We ran PET-OMat-S (machine-learned potential) on trigonal GaScYN$_3$ (space group P3m1) and found that its G$_H$ is 53.66 GPa, its polycrystalline Young's modulus (Hill) is 146.0 GPa, its C$_{11}$ is 311.5 GPa, its C$_{12}$ is 134.0 GPa, its C$_{13}$ is 83.33 GPa and its C$_{33}$ is 343.4 GPa.
We ran GGA-PBEsol on hexagonal Co$_4$ScSi (space group P-6m2) (under biaxial strain of -1.2% in the (0001) plane) and found that its net spin moment is 0.65 μB per atom.
We ran GGA-PBE on ZrCrN2 (space group P-3m1) (remark: not the ground state) and found that its lowest optical phonon frequency at Γ (imaginary shown as negative) is 163.3 1/cm.
We ran r²SCAN on cubic CdAg$_2$Li (space group Fm-3m) and found that its density of states within about 0.2 eV of the Fermi energy is 0.290 states/eV per atom and its Fermi-surface average of v$_F$ is 12.29 10⁵ m/s.
We ran PET-OMat-S (machine-learned potential) on orthorhombic Mg$_2$LiNaF$_6$ (space group Amm2) (under biaxial strain of -1% in the (100) plane) and found that its cell volume per atom is 10.8 Å³/atom.
We ran GGA-PBE on zinc-blende Sn$_{0.5}$Ge$_{0.5}$ and found that its theoretical Vickers hardness (H$_v$, empirical model) is 4.346 GPa, its v$_L$ (polycrystal) is 3.947 km/s, its transverse acoustic velocity v$_T$ in polycrystalline form is 2.352 km/s and its Debye temperature (elastic) is 248.0 K.
When monoclinic HgCdMg$_2$Te$_4$ (space group Cm) (under biaxial strain of +1.5% in the (001) plane) is calculated with HSE06@PBE, the theoretical electronic band gap is 1.66 eV.
When rhombohedral Ag$_2$I$_3$ (space group R-3c) is calculated with GGA-PBE, the density of states within about 0.2 eV of the Fermi energy is 1.006 states/eV per atom, the C$_{11}$ is 31.28 GPa, the C$_{12}$ is 29.22 GPa, the C$_{13}$ is 24.52 GPa, the C$_{33}$ is 33.14 GPa and the C$_{44}$ is 1.62 GPa.
Experimentally, ZrSi (Cmcm) has a volume of 17.49 Å³/atom (diffraction). When ZrSi (space group Cmmm) is calculated with MACE-MPA-0 (machine-learned potential), the cell volume per atom is 18.2 Å³/atom.
When tetragonal RuTiSr$_2$S$_6$ (space group I4/m) is calculated with PW91, the cell volume per atom is 20.7 Å³/atom.
We ran LDA on trigonal YAgNF (space group P3m1) and found that its density of states within about 0.2 eV of the Fermi energy is 0.306 states/eV per atom and its Fermi-surface average of v$_F$ is 2.504 10⁵ m/s.
As measured, unstrained Sb (amorphous) has a band gap of 0.1 eV. When rhombohedral Sb (space group R-3m) (+2% uniaxial strain along [11-20], other dimensions held) is calculated with GGA-PBEsol, the theoretical electronic band gap is 0.00 eV.
We ran GGA-PBEsol on tetragonal Hf$_2$SrCaO$_6$ (space group P4/mmm) and found that its cell volume per atom is 13.5 Å³/atom.
We ran Tersoff (force field) on monoclinic CSi$_7$ (space group Cm) (under biaxial strain of +1.5% in the (001) plane) and found that its E$_{strain}$ is 4.271 meV/atom and its direction-averaged in-plane stress σ$_{ip}$ (positive for tension) is 2.648 GPa.
Experimentally, YAs (Fm-3m) has a volume of 24.21 Å³/atom (diffraction). We ran GGA-PBEsol on NaCl-type yttrium arsenide and found that its cell volume per atom is 23.8 Å³/atom.
We ran PW91 on monoclinic ordered W$_{0.75}$Mo$_{0.25}$ (space group P2/m) and found that its cell volume per atom is 16.1 Å³/atom.